tetragonal Fe2Co3Cu3 in P4mm, neutral vacancy on the cobalt sublattice (V_Co) (next to 4 Co, 4 Cu and 4 Fe), cell size N_atoms = 32 / PBEsol / mean outward shift of the defect site's first shell of neighbours -0.013 Å / largest shift of a host atom 0.029 Å
(11-20)-oriented rhombohedral Bi surface, film 6.8 angstroms in thickness / PBEsol / surface energy 0.5 J/m2 [experimental value: Bi (phase not stated): mean surface energy = 0.521 J/m² (512 K, in vacuum or argon)]
β-BaZn2As2 in I4/mmm, (101) surface, 11.7 Å film / r2SCAN+D3(BJ) / calculated band gap 0.7 eV [experimental value: bulk BaZn2As2 (tetragonal ThCr2Si2-type (beta), I4/mmm): band gap = 0.23 eV (ceramic, four-probe dc conductivity)]
monoclinic Hf2ZrS6 in C2/m / GLLB-SC / calculated band gap 1.7 eV
defect chalcopyrite CdIn2Te4 in I-4 / PET-OMat-S+D3(BJ) (machine-learned potential) / volume 35 Å³/atom [experimental value: volume = 34.10 Å³/atom (diffraction)]
CdMnTe2 in R3m / SevenNet-l3i5 (machine-learned potential) (remark: not the ground state) / volume 34 Å³/atom
(10-10)-oriented rhombohedral VTaC2 surface in R-3m, film 3.6 angstroms in thickness / PBE / work function 3.9 eV
hexagonal TaSe2 in P6_3/mmc, sheet, 1-layer-thick film / LDA / work function 5.5 eV [experimental value: TaSe2 (P63/mmc): work function = 5.5 eV (film, 4 layers, in-situ ultraviolet photoemission)]
monoclinic ordered In0.4Ga0.2Al0.4As in Cm / PBEsol / calculated band gap 0.3 eV
(110)-oriented tetragonal Fe2CoNi surface in P4/mmm, film 4.1 angstroms in thickness / AM05 / work function 4.5 eV
beta-GaN / PET-OMAD-S (machine-learned potential) / volume 11 Å³/atom [experimental value: GaN (P63mc): volume = 11.52 Å³/atom (diffraction)]
(10-10)-oriented rhombohedral ordered Mg0.5Zn0.5O surface in R-3m, film 5.3 angstroms in thickness / PBE / ionization potential 4.8 eV
(001)-oriented FeB-type TiB surface, film 4.5 angstroms in thickness / PBE / work function 3.8 eV
Pt6Ge2Si in P31m, neutral Ge vacancy, 27-atom cell, from the pure elements / SevenNet-l3i5 (machine-learned potential) / formation energy 1.6 eV
hexagonal TaMoS4 in P-6m2, neutral vacancy on the sulfur sublattice (V_S) (next to 3 Mo), 24-atom supercell, elemental reference states / PBE+D3(BJ) / formation energy 3.6 eV
(100)-oriented tetragonal CuBiOTe surface in P4/nmm, film 8.0 angstroms in thickness / r2SCAN / calculated smallest direct gap 0.455 eV
trigonal ordered SnSe0.5S1.5 in P-3m1, sheet, 2-layer-thick film / LDA / ionization potential 6.6 eV
Sr4Bi3 in I-43d, neutral Bi vacancy, 28-atom cell / LDA / mean outward shift of the defect site's first shell of neighbours 0.197 Å / largest shift of a host atom 0.277 Å
orthorhombic ordered W0.5Mo0.5Se2 in Pmma, neutral vacancy on the selenium sublattice (V_Se) (next to 1 Mo and 2 W), cell size N_atoms = 24 / PBE+D3(BJ) / mean outward shift of the defect site's first shell of neighbours -0.066 Å / largest shift of a host atom 0.081 Å
alpha-Ge / rSCAN / longitudinal speed of sound in a polycrystal 5.274 km/s / transverse speed of sound in a polycrystal 3.234 km/s / elastic Debye temperature 373.8 K [experimental value: longitudinal speed of sound = 5400 m/s, transverse speed of sound = 3.18 km/s (298 K, quasi-isotropic), Debye temperature = 378 K (diamond cubic, calorimetric, from low-temperature heat capacity)]
monoclinic ordered Si0.5Ge2.5N4 in Pm, neutral vacancy on the nitrogen sublattice (V_N) (site 5 of 8), 28-atom supercell, elemental reference states / PBE / formation energy 2.3 eV
orthorhombic ordered WS1.5Se0.5 in Pmn2_1 / HSE06@PBE / calculated widest gap near the Fermi level 1.368 eV / calculated gap between filled and empty levels 1.368 eV
(111)-oriented cubic CdF2 surface, film 12.7 angstroms in thickness / HSE06@PBE / electron affinity 4.9 eV [experimental value: CdF2 (fluorite, Fm-3m): electron affinity = 4 eV (single crystal, photoemission yield)]
(110)-oriented rutile TiO2 surface in P4_2/mnm, film 9.7 angstroms in thickness / PW91 / ionization potential 7.4 eV [experimental value: ionisation energy = 8.2 eV ((110) face)]
orthorhombic ordered Zr0.5Ti0.5S2 in P2_12_12 / GFN1-xTB (tight binding) / shear modulus (Hill average) 37.86 GPa / Young's modulus (Hill average) 97.37 GPa
Li6TeO6 in R-3, (10-11) surface, 5.0 Å film / PBEsol / electron affinity 2.1 eV
2H-WS2 in P6_3/mmc, sheet, 1-layer-thick film / rev-vdW-DF2 / formation energy -0.9 eV/atom
YCBr, N substituting for C in a sheet, 25% N / PBE+SOC / density of states within about 0.4 eV of the Fermi level 0.197 states/eV per atom
Ga7AlP6Sb2 in Pm, neutral Ga-on-Sb antisite (next to 2 Al and 2 Ga), 32-atom cell / PBE (remark: doubtful: the moment doesn't fit the electron count, so bands are partly filled on this k-mesh) / calculated gap between filled and empty levels 0.000 eV
(100)-oriented orthorhombic Co3Pd surface in Imm2, film 6.4 angstroms in thickness / PBEsol / work function 4.6 eV
rhombohedral HfSiC2 in R3m / PBE / calculated band gap 1.3 eV
rock-salt HfN / r2SCAN / lattice constant a 4.511 Å / density 13.93 g/cm³ / mean distance to the nearest neighbour 2.256 Å / shortest distance between two atoms 2.256 Å [experimental value: a = 4.526 Å (cubic), density = 13.8 g/cm³ (cubic, 298 K)]